First-principles data

D88 pentatitanium trisilicide, Li(Ti) center (15-fold site), 1 out of 20 by SevenNet-l3i5 (machine-learned potential) => energy of substitution 1.6 eV
InTeS2(11-20) (No. 166), 13.2 Å thin film by r2SCAN+D3(BJ) => electronic density of states near the Fermi level (within about 0.2 eV) 0.246 states/eV per atom
GeTiSe3 (No. 148) by r2SCAN => calculated band gap 0.0 eV
Mg2Pt6B (magnesium platinum boride) (No. 225) by r2SCAN => a-axis lattice constant 8.082 Å, calculated density 15.47 g/cm³, ⟨d_NN⟩ 2.254 Å, mean nearest-neighbor distance d_NN(Pt) 2.082 Å
Ba2AgAuAs2 (barium silver gold arsenide) (No. 187) by OFR2 => calculated band gap 0.0 eV
YCrO4 (I41/amd) by BLYP => magnetic moment 0.2 μ_B/atom
Ba2Ru7O18 (barium ruthenium oxide) (No. 2), Al(O) center (site 3 of 9), 1 out of 18 by r2SCAN+rVV10 (remark: doubtful: it includes the strain energy of another functional's geometry) => energy of substitution 0.0 eV
calcium pyrotantalate (Ca2Ta2O7) (No. 12), Hf(Ta) center, 1 out of 6 by r2SCAN => energy of substitution 2.0 eV
Nb14ZnSn (P4/mmm), neutral Nb vacancy (site 5 of 5), 32-atom cell by PBEsol => electronic density of states near the Fermi level (within about 0.4 eV) 1.033 states/eV per atom
CoPdGe4 (cobalt palladium germanide) (No. 166), Ir(Co) center, 1 out of 4 by r2SCAN+rVV10 => energy of substitution -0.4 eV
ordered In0.5Al0.5P0.5Sb0.5 (No. 156), Bi(Sb) center, x_Bi = 25% by PBEsol => electronic density of states near the Fermi level (within about 0.4 eV) 0.176 states/eV per atom
Pd-Cu-Sn compound Pd12CuSn6 (No. 148), neutral Vac(Sn) center, 38-atom simulation cell, with respect to the elemental phases by PBEsol => defect formation energy 2.8 eV
La2ScPd4Sb3 (P-4m2) by MGGAC => electronic density of states near the Fermi level (within about 0.4 eV) 0.492 states/eV per atom
Zn4CuNiSe8 (zinc copper nickel selenide) (No. 216) by PBEsol => volume 20 Å³/atom
anti-CdI2-type dititanium oxide (No. 164), Al(Ti) center, 1 out of 18 by HSE12s => electronic density of states near the Fermi level (within about 0.4 eV) 0.235 states/eV per atom
AgAs2 (P21/c), (001) surface, 11.6 Å film by sX-LDA => calculated band gap 0.2 eV
YScSe2 (yttrium scandium selenide) (No. 164) by LDA (remark: doubtful: it includes the strain energy of another functional's geometry) => enthalpy of formation -1.8 eV per atom
Sc5SiSe2S3 (No. 12) by PBEsol => electronic density of states near the Fermi level (within about 0.4 eV) 0.222 states/eV per atom, mixing energy relative to Sc5SiSe5 and Sc5SiS5 in the C2/m structure 11.68 meV/atom
LaNiP (lanthanum nickel phosphide) (No. 194), Zn(Ni) center, 1 out of 12 by r2SCAN => energy of substitution 0.6 eV
ErTiGe (P4/nmm), (100) surface, 4.0 Å film by PBEsol => WF 3.1 eV
La-Y-Rh-Cu compound LaYRhCu (No. 216) by r2SCAN => calculated band gap 0.0 eV
SrZnO2 (Pna21) by MACE-MPA-0 (machine-learned potential) => volume 16 Å³/atom [measured: SrZnO2 (Pnma): volume 13.90 Å³/atom (diffraction)]
iridium (Ir), Re(Ir) center, x_Re = 3.7% by r2SCAN => a-axis lattice constant 3.844 Å, average distance from the dopant site to its 12 nearest neighbors 2.688 Å, ΔV_atom/V_atom 0.021 %
Ta-W-Mo compound Ta3WMo2 (No. 123), (1 0 1) surface, 9.1 Å thin film by rev-vdW-DF2 => electronic density of states near the Fermi level (within about 0.2 eV) 0.865 states/eV per atom